Calculated properties

Compound	Space group	Case	Theory	Remark	Result	measured
GaAl3N4	P21	Zn_Al (site 2 of 3), 1 in every 12 substituted	LDA	-	computed maximum bandgap in the neighbourhood of the Fermi energy 3.397 eV; computed energy of the lowest unoccupied state relative to the highest occupied state 0.000 eV	Al0.75Ga0.25N (alloy, wurtzite, P63mc): band gap 5.25 eV (film, 300 K, deep-UV photoluminescence)
Cs3KS2	P-4m2	Se_S, 1 in every 8 substituted	PBEsol	-	computed maximum bandgap in the neighbourhood of the Fermi energy 1.879 eV; computed energy of the lowest unoccupied state relative to the highest occupied state 1.879 eV	-
cobalt(III) phosphate	Pnma	Mg_Co, 1 in every 8 substituted	r²SCANh	not the ground state; doubtful: the moment doesn't fit the electron count, so bands are partly filled on this k-mesh	computed maximum bandgap in the neighbourhood of the Fermi energy 0.622 eV; computed energy of the lowest unoccupied state relative to the highest occupied state 0.000 eV; M_tot per cell 25.5 Bohr magnetons; largest local spin magnetic moment μ_spin 3.180 Bohr magnetons	-
Sn2Ge3Si7	Cm	As_Ge (next to 2 Ge and 2 Si), 1 in every 9 substituted	HSE06	-	computed maximum bandgap in the neighbourhood of the Fermi energy 0.512 eV; computed energy of the lowest unoccupied state relative to the highest occupied state 0.000 eV	-
1T-TiS2	P-3m1	Se substituting for S, 1 in 18	HSE06+D3(BJ)	-	computed maximum bandgap in the neighbourhood of the Fermi energy 0.368 eV; computed energy of the lowest unoccupied state relative to the highest occupied state 0.368 eV	undoped TiS2 (C6, P-3m1): optical gap 0.7 eV (298 K, Ti1+xS2, x near 0)
ZrP2O6F2	-	neutral F vacancy in a sheet, 33-atom cell	HSE06	-	computed maximum bandgap in the neighbourhood of the Fermi energy 3.321 eV; computed energy of the lowest unoccupied state relative to the highest occupied state 3.321 eV; M_tot per cell 1 Bohr magnetons; largest local spin magnetic moment μ_spin 0.148 Bohr magnetons	-
ScInAl2N4	C2/m	-	HISS	-	computed maximum bandgap in the neighbourhood of the Fermi energy 3.922 eV; computed energy of the lowest unoccupied state relative to the highest occupied state 3.922 eV	-
FrNa2Cu3P2	R-3m	-	HLE16	-	computed maximum bandgap in the neighbourhood of the Fermi energy 1.876 eV; computed energy of the lowest unoccupied state relative to the highest occupied state 1.876 eV	-
MgZnSiO4	C2/m	Zn_Mg^× (site 1 of 2), supercell of 28 atoms	r²SCANh	-	computed maximum bandgap in the neighbourhood of the Fermi energy 4.704 eV; computed energy of the lowest unoccupied state relative to the highest occupied state 4.704 eV	-
Fr2AgInCl6	Fm-3m	V_Cl^×, supercell of 40 atoms	HSE06	-	computed maximum bandgap in the neighbourhood of the Fermi energy 1.318 eV; computed energy of the lowest unoccupied state relative to the highest occupied state 0.192 eV; largest local spin magnetic moment μ_spin 0.356 Bohr magnetons	-
zinc orthogermanate	I41/amd	Bi_Ge, 1 in every 4 substituted	WC	doubtful	computed maximum bandgap in the neighbourhood of the Fermi energy 0.273 eV	undoped Zn2GeO4 (R-3): band gap 4.4 eV (powder, diffuse reflectance)
chromium(V) fluoride	Pbcm	Ta_Cr, 1 in every 4 substituted	HSE06	doubtful	computed maximum bandgap in the neighbourhood of the Fermi energy 2.851 eV	-
KLi2F3	I4/mmm	V_F^× (4-fold site), supercell of 54 atoms	HSE06	-	computed maximum bandgap in the neighbourhood of the Fermi energy 6.674 eV; computed energy of the lowest unoccupied state relative to the highest occupied state 1.919 eV; M_tot per cell 1 Bohr magnetons; largest local spin magnetic moment μ_spin 0.016 Bohr magnetons	-
Ca3SiO	Imma	Sc_Ca (11-fold site), 4.17% Sc-doped	HSE06	-	computed maximum bandgap in the neighbourhood of the Fermi energy 0.305 eV; computed energy of the lowest unoccupied state relative to the highest occupied state 0.000 eV	undoped Ca3SiO (Imma): band gap 0.87 eV (powder, diffuse reflectance)
RbKPdC2	P3m1	-	DSH	-	computed maximum bandgap in the neighbourhood of the Fermi energy 3.203 eV; computed energy of the lowest unoccupied state relative to the highest occupied state 3.203 eV	-
Sr3SiO5	I4/mcm	-	HSE06	-	computed maximum bandgap in the neighbourhood of the Fermi energy 5.557 eV; computed energy of the lowest unoccupied state relative to the highest occupied state 5.557 eV	-
pyrite-type tin(IV) oxide	-	P_O, 1 in every 16 substituted	r2SCAN	-	computed maximum bandgap in the neighbourhood of the Fermi energy 0.684 eV; computed energy of the lowest unoccupied state relative to the highest occupied state 0.000 eV	SnO2 (P42/mnm): band gap 3.6 eV (n-type)
SnGeSSe3	P3m1	-	r²SCANh	-	computed maximum bandgap in the neighbourhood of the Fermi energy 0.616 eV; computed energy of the lowest unoccupied state relative to the highest occupied state 0.616 eV	-
rock-salt tin(II) selenide	-	-	HSE06	doubtful: the k-points may have missed a band edge, or a crossing of bands	computed maximum bandgap in the neighbourhood of the Fermi energy 0.291 eV; computed energy of the lowest unoccupied state relative to the highest occupied state 0.291 eV	SnSe (orthorhombic distorted rocksalt): band gap 0.9 eV
Ga4AlAs5	I-4m2	Ga_Al^×, supercell of 50 atoms	PBEsol	-	computed maximum bandgap in the neighbourhood of the Fermi energy 0.629 eV; computed energy of the lowest unoccupied state relative to the highest occupied state 0.629 eV	Al0.2Ga0.8As (alloy, F-43m): band gap 1.7 eV (film, host layers of quantum well solar cell)
Sc3InN4	Pmmn	-	r²SCAN+rVV10	-	computed maximum bandgap in the neighbourhood of the Fermi energy 0.961 eV; computed energy of the lowest unoccupied state relative to the highest occupied state 0.961 eV	-
thortveitite-type indium digermanate	C2/m	Fe_In, 1 in every 8 substituted	HSE06	-	computed maximum bandgap in the neighbourhood of the Fermi energy 3.945 eV; computed energy of the lowest unoccupied state relative to the highest occupied state 3.945 eV; M_tot per cell 5 Bohr magnetons; largest local spin magnetic moment μ_spin 4.251 Bohr magnetons	undoped In2Ge2O7 (C2/m): band gap 4.43 eV
RbGaBiH	P3m1	Te_Bi, 11.1% Te-doped	HSE06	-	computed maximum bandgap in the neighbourhood of the Fermi energy 0.218 eV; computed energy of the lowest unoccupied state relative to the highest occupied state 0.000 eV	-
In2Al5As5Sb2	Cm	-	r²SCAN+D4	-	computed maximum bandgap in the neighbourhood of the Fermi energy 0.891 eV; computed energy of the lowest unoccupied state relative to the highest occupied state 0.891 eV	-